Within DFT (r2SCAN), LaZnHfAs3 (P2_1/m) (-1.2% uniaxial strain along [001]) is found to have a cell volume per atom of 22.9 A^3/atom.

As measured, IrGe (Pnma) has a band gap of 0 eV (a metal, no gap). Within DFT (PBEsol), IrGe (P63mc) is found to have a calculated band-gap energy of 0.00 eV.

Within r2SCAN+D3(BJ), TiSnSSe3 (Cm) (-1% biaxial strain in the (100) plane) is found to have a cell volume per atom of 23.6 A^3/atom.

RbTe (P-62m) was studied in hybrid DFT (HSE06), where its calculated Eg (direct) equals 1.794 eV and its harmonic mean of the directional hole effective masses equals 1.311 m_e.